Computed values

Formula & Symmetry & Case & measured & Method & Remark & Maximum zone-center phonon frequency (no LO-TO splitting) [1/cm] \\
\hline
TiNb$_4$ & C2/m & - & - & hybrid DFT (HSE06) & without LO-TO splitting & 192 \\
CaY$_2$S$_3$O & Cm & - & - & vdW-DF2 & without LO-TO splitting & 400 \\
Ta$_2$GeC & P6$_3$/mmc & - & - & MACE-MPA-0 (machine-learned potential) & without LO-TO splitting & 571 \\
Ge$_2$N$_2$O & Cmc2$_1$ & -2% uniaxial strain along [010] & - & DFT (r2SCAN) & without LO-TO splitting & 911 \\
In4Al2PAs5 & P3m1 & - & - & DFT (PBEsol) & without LO-TO splitting & 417 \\
CsIrS₂ & R3̄m, #166 & - & - & vdW-DF-cx & without LO-TO splitting & 344 \\
wurtzite GaP & P6$_3$mc & +1.5% biaxial strain in the (10-10) plane, other dimensions held & unstrained GaP (zinc blende, F-43m): highest zone-centre phonon = 367 cm⁻¹ (Raman spectroscopy) & DFT (r2SCAN) & without LO-TO splitting & 358 \\
C16 Zr$_2$Ni & I4/mcm & - & - & vdW-DF-cx & without LO-TO splitting & 213 \\
Sc3CuGa2AlGe2 & Amm2 & - & - & DFT (PBEsol) & without LO-TO splitting & 314 \\
Sc$_3$AgIn$_2$ & P4/mmm & - & - & DFT (PBEsol) & without LO-TO splitting & 210 \\
wurtzite ZnSe & P63mc & - & ZnSe (zinc blende, F-43m): highest zone-centre phonon = 205 cm⁻¹ (powder, 300 K, Raman scattering) & PET-OMAD-S (machine-learned potential) & without LO-TO splitting & 213 \\
CdAlPSe & R3m & - & - & PET-MAD-S 1.6 (machine-learned potential) & without LO-TO splitting & 402 \\
Ti$_5$Pt$_3$ & P4/mmm & - & - & PET-OMat-S (machine-learned potential) & without LO-TO splitting & 287 \\
Ta$_3$MoAs$_4$ & C2 & - & - & DFT (r2SCAN) & without LO-TO splitting & 276 \\
NaScOsH$_6$ & F$\bar{4}$3m & - & - & DFT (r2SCAN) & without LO-TO splitting & 2052 \\
Sb$_2$AlP$_2$As & P$\bar{3}$m1 & - & - & hybrid DFT (HSE06) & without LO-TO splitting & 251 \\